Simulation summary

Ni2 Ta1 (I4/mmm, #139) by DFT (LDA) => near-Fermi-level density of states (DOS, window half-width ≈ 0.4 eV) 0.490 states/eV per atom
(11-20)-oriented C4 Si3 Ti1 surface (P3m1, #156), d_slab = 4.7 Å by hybrid DFT (HSE06) => computed direct gap E_g,dir 0.587 eV
S3 Se2 Zn5 (Cm, #8), neutral sulfur-on-selenium antisite (SSe) (site 1 of 2), 30-atom simulation cell, with respect to the elemental phases by DFT-PBE => defect formation enthalpy ΔH_f -0.24 eV
In1 Li1 O1, film, in (110) orientation,, thickness t ≈ 9 Å (ordered-cell indices), Au substitution at the outermost In sites by DFT-PBE => workfunction 4.55 eV
NbSiC2 (P63mc) by PET-OMAD-S (machine-learned potential) (remark: without LO-TO splitting) => highest optical phonon frequency at Γ 726 cm⁻¹
MgCd2Te3 (P3m1), (11-20) surface, 7.0 Å film by DFT-PBE => computed band gap 1.73 eV
rock-salt zirconium mononitride (Fm-3m, #225), zirconium-site hafnium (HfZr), 1-in-16 replacement by DFT-PBE => lattice constant a 4.593 Å, mean dopant-site bond length (CN = 6) 2.257 Å, volumetric strain based on volume per atom -0.228 %
Hf1 Sr1 Te6 (Amm2, #38), free-standing 2D crystal, layer count 2 by LDA+SOC (remark: doubtful) => workfunction 4.58 eV
FeIr3 (Pm-3m), neutral Ir vacancy, 32-atom cell by DFT-PBEsol (remark: doubtful) => average outward relaxation of the first-neighbor shell around the defect -0.017 Å, largest displacement magnitude among host-lattice atoms 0.030 Å
Bi1 Ga2 Se4 (P4/nnc, #126) by SevenNet-0+D3(BJ) (machine-learned potential) => formation energy from the elements -0.54 eV per atom
(11-20)-oriented Ag2 Ba1 S2 surface (P-3m1, #164), d_slab = 6.5 Å by DFT-PBEsol => EA 2.79 eV
Cd2 O7 Zn5 (R3m, #160), neutral zinc vacancy (VZn) (site 3 of 5), 42-atom simulation cell, with respect to the elemental phases by DFT-PBE => defect formation enthalpy ΔH_f 5.20 eV
(11-20)-oriented Ge1 Si3 surface (P3m1, #156), 3.9 Å thick hydrogen-passivated film by PBE0@PBE => computed direct gap E_g,dir 4.592 eV
(001)-oriented Mo2 Si6 W1 surface (C222, #21), d_slab = 13.2 Å by PET-OMAD-S+D3(BJ) (machine-learned potential) => surface formation energy 2.73 J/m^2
Be2 Ca1 Ge2 (P4/nmm, #129), neutral beryllium vacancy (VBe) (4-fold site), 30-atom simulation cell, with respect to the elemental phases by DFT (LDA) (remark: doubtful: it includes the strain energy of another functional's geometry) => defect formation enthalpy ΔH_f 1.06 eV
Al6 As3 N2 P1 (P31m, #157), neutral aluminum-on-arsenic antisite (AlAs), periodic cell with 36 atoms by DFT (r2SCAN) => average outward relaxation of the first-neighbor shell around the defect 0.029 Å, largest displacement magnitude among host-lattice atoms 0.405 Å
tricobalt tetraselenide (Co3Se4) (C2/m, #12) by DFT-PBE => near-Fermi-level density of states (DOS, window half-width ≈ 0.2 eV) 0.773 states/eV per atom, spin polarisation near the Fermi level -10.47 %, maximum spin magnetic moment on a single atom 0.175 μB
(110)-oriented Ge1 Mo1 Si3 W1 surface (P4mm, #99), d_slab = 9.1 Å by DFT-PBEsol => average nearest-neighbour interatomic distance 2.536 Å, slab thickness between the outermost nuclei 7.322 Å, separation of the closest pair of atoms 2.481 Å
HfSn2S5Se, P substituting for S (site 3 of 5) in a sheet, 10% P by hybrid DFT (HSE06) (remark: doubtful: the k-mesh, or the interpolation on it, may be too coarse) => workfunction 6.70 eV
beta-manganese dioxide (P42/mnm, #136) by DFT-PBE => near-Fermi-level density of states (DOS, window half-width ≈ 0.4 eV) 0.234 states/eV per atom, maximum spin magnetic moment on a single atom 2.465 μB; vs experiment: ordered moment 2.34 μB (for Mn)
(110)-oriented cubic boron arsenide surface (F-43m, #216), d_slab = 20.4 Å by PET-MAD-S 1.6 (machine-learned potential) => surface formation energy 1.60 J/m^2
(110)-oriented Ni1 Ru1 surface (P4/mmm, #123), d_slab = 5.4 Å by DFT-PBEsol => surface formation energy 2.94 J/m^2
Ta3Nb2C5 (R-3m), Ti substituting for Nb, 1 in 8 by DFT-PBE => lattice constant a 3.164 Å, c-axis length 38.73 Å, mean dopant-site bond length (CN = 6) 2.221 Å, volumetric strain based on volume per atom -0.439 %
SnGeO4 (I41/a), (001) surface, 10.9 Å film by HSE06@PBE => EA 6.63 eV